## TiSiC2 (P3m1)
r2SCAN results
calculated Eg^dir: 1.189 eV

## ordered In₀.₅Ga₀.₅As (P-4m2), using the InGaP₂ cell parameters
PBE results
calculated Eg^dir: 0.313 eV
experiment: unstrained In0.5Ga0.5As (alloy, F-43m): band gap 0.81 eV

## PbSi₃O₈ (C2)
HSE06@PBE results
calculated Eg^dir: 3.711 eV

## cadmium metastannate (CdSnO₃) (R-3), using the CoSnO₃ cell parameters
r2SCAN results
calculated Eg^dir: 2.524 eV
experiment: unstrained CdSnO3 (ilmenite, R-3): band gap 3.07 eV

## In5GaN6 (P3m1), -2% uniaxial strain along [11-20]
HSE06 results
calculated Eg^dir: 0.799 eV

## VTaO₅ (Pm)
GW (G0W0 from PBE) results
calculated Eg^dir: 2.606 eV

## BaSrZr2O6 (Amm2), +1.12% shear strain between [100] and [010]
HSE06@PBE results
calculated Eg^dir: 5.426 eV

## SnGe₂O₆ (C222), P = 2.5 GPa
PBE results
calculated Eg^dir: 2.551 eV

## HfSiC₂ (P6₃mc), biaxially strained by +1.6% in the (0001) plane
r2SCAN results
calculated Eg^dir: 1.628 eV

## cadmium fluoride (CdF₂) (P4₂/mnm)
GW (G0W0 from PBE) results
calculated Eg^dir: 5.527 eV
experiment: CdF2 (Fm-3m): smallest direct gap 8.4 eV

## Mg₃SeTe₂ (P3m1), +1% biaxial (0001) strain at constant perpendicular cell length
GW (G0W0 from PBE) results
calculated Eg^dir: 3.054 eV

## Ge2SnTiO6 (P4/mmm)
HSE06 results
calculated Eg^dir: 3.140 eV